Computed values

PBEsol predicts that InGa$_2$AlN$_2$P$_2$ in P1 (remark: doubtful: it relaxed to a cell whose proportions differ from the given one's by over 8%) has a calculated band-gap energy of 0.00 eV.

GW (G0W0@r2SCAN) predicts that a free-standing 2D crystal of PtS$_2$ (platinum disulfide) in R$\bar{3}$m (2 layers thick) has a calculated band-gap energy of 2.43 eV. Experiment gives PtS2 (1T layered, P-3m1) a band gap of 1.03 eV (few layers, film, 3.8 nm, 77 K, STS).

HSE06 predicts that the Cs$_2$CuAuI$_6$ (100) surface in I4/mmm (film 16.1 angstroms in thickness) has a calculated smallest direct gap of 1.615 eV.

PBEsol predicts that ZnPbS$_2$ in P4/mmm has a mean atomic volume of 21.1 Å^3/atom.

HISS gives the (100) surface of Ti5PtZn2 in I4/mmm (3.8 Å film) a work function Φ of 3.81 eV.

r2SCAN+SOC gives a neutral Sc antisite on the Pd site (Sc$_{\mathrm{Pd}}$) (site 3 of 4) in ScPd$_9$Ag$_2$ in P4/mmm (24-site supercell, all Δμ = 0 relative to the elemental phases) (remark: doubtful: it includes the strain energy of another functional's geometry) an energy of formation of -2.62 eV.

TM gives Si substituting for Ga (site 1 of 2) in Ga4Al2P3As3 in P-4m2 (1 in 16) (remark: doubtful: it includes the strain energy of another functional's geometry) an energy of substitution of 1.33 eV.

optPBE-vdW predicts that the PtPd$_4$Cu$_4$ (100) surface in I4/mmm (film 8.0 angstroms in thickness) has a work function Φ of 5.05 eV.

HSE06 gives the Ta$_2$VFe (110) surface in P4/mmm (film 6.5 angstroms in thickness) a calculated band-gap energy of 0.00 eV.

HSE06 gives In on the Au site (In$_{\mathrm{Au}}$) in Ni$_2$AuSn$_4$ in R$\bar{3}$m (substituted fraction x = 1/4) a mean density of states in a window of roughly ±0.4 eV centred on E$_F$ of 0.316 states/eV per atom.

HSE12s gives a (10$\bar{1}$0)-oriented film of RhIn$_2$ (≈13 Å thick, In → Ga substitution at the outermost In sites) a work function Φ of 4.38 eV.

r2SCAN predicts that Ti$_3$AlCu$_{12}$ in Fmm2 has a formation enthalpy of -0.11 eV/atom.

HSE06+D3 predicts that a free-standing 2D crystal of GeAsSe in C2/m (5 layers thick) has an average nearest-neighbor distance of 2.402 Å, an out-of-plane distance between the outermost atoms of 26.54 Å and an average layer spacing d$_{avg}$ of 5.787 Å.

MACE-MPA-0 (machine-learned potential) gives CrCo5 in C2/m a formation enthalpy of 0.06 eV/atom.

r2SCAN+SOC predicts that the MgPtCuIn (110) surface in F$\bar{4}$3m (film 4.5 angstroms in thickness) has a surface formation energy of 1.00 J m⁻².

HSE06 predicts that Sr4SiGe3F4 in Pm has an average distance between Ge and its 3 nearest neighbours of 2.548 Å and an average distance between Si and its 3 nearest neighbours of 2.513 Å.